LDA predicts that Sr2ZrPbO6 in P4/mmm has a B0 of 158 GPa.

LDA predicts that NbTaCN in R3m has a mean density of states in a window of roughly ±0.2 eV centred on EF of 0.299 states/eV per atom and an average Fermi velocity of 7.808 10⁵ m/s.

MACE-MPA-0 (machine-learned potential) predicts that gadolinium manganite in R-3c (remark: not the ground state) has a V/N of 11.8 Å³/atom. Experimentally, GdMnO3 (Pnma) has a volume of 11.59 Å³/atom (diffraction).

PBE+SOC predicts that an ultrathin sheet of indium(II) sulfide (uniaxial ΔL/L0 = -0.75% along the in-plane direction orthogonal to a shortest lattice vector) has a conduction band minimum below the vacuum level of 4.07 eV.

PET-MAD-S 1.6 (machine-learned potential) gives TaScC2 in P63/mmc a formation energy per atom of -0.71 eV per atom.

GGA-PBEsol gives t-hafnium dioxide a calculated E_gap of 4.57 eV. As measured, HfO2 (P21/c) has a band gap of 5.9 eV.

GGA-PBE predicts that wurtzite cadmium(II) selenide ([0001] axis strained uniaxially by +1%) has an average Poisson strain of -0.298 %.

TPSS gives AlIn2AsSb2 in F222 ((001) plane strained biaxially by -1.5%) (remark: doubtful) a strain energy Es of 4.100 meV per atom.

GGA-PBE predicts that ZnIr2B2 in I4/mmm has a V/N of 11.4 Å³/atom. In the lab, it shows a volume of 11.08 Å³/atom (diffraction).

optB88-vdW predicts that CoTiSi in P-62m ([0001] axis strained uniaxially by +1.5%) has a mean density of states in a window of roughly ±0.2 eV centred on EF of 0.687 states/eV per atom.

HSE06@PBE predicts that Ge2As2Te5 in P-3m1 (at a pressure of 2 GPa) has a calculated Eg^dir of 0.353 eV.

GGA-PBE predicts that Al2NP in R3m (-0.75% uniaxial strain along [0001]) has a lattice parameter a of 3.487 Å, a unit-cell edge length c of 17.35 Å, a theoretical density of 2.699 g/cm³, a mean NN distance of 2.036 Å, a smallest first-neighbour distance of aluminum of 1.904 Å and a maximum first-shell Al–neighbour separation r_max of 2.077 Å.

r²SCAN0 predicts that AlIn2N3 in C2/m has a calculated E_gap of 2.85 eV.

WC gives Fe4Mn in I4/mmm ((001) plane strained biaxially by -1%) (remark: doubtful) a net magnetization of 1.38 μ_B/atom.

GGA-PBE gives Hf5SiN8 in I-4 (at 8 GPa) a lattice parameter a of 7.274 Å, a unit-cell edge length c of 6.532 Å, a theoretical density of 9.923 g/cm³, a mean NN distance of 1.932 Å, a smallest first-neighbour distance of nitrogen of 1.791 Å and a maximum first-shell N–neighbour separation r_max of 2.136 Å.

vdW-DF-cx gives BaCaTi2O6 in Fm-3m an electron band mass of 0.55 mₑ.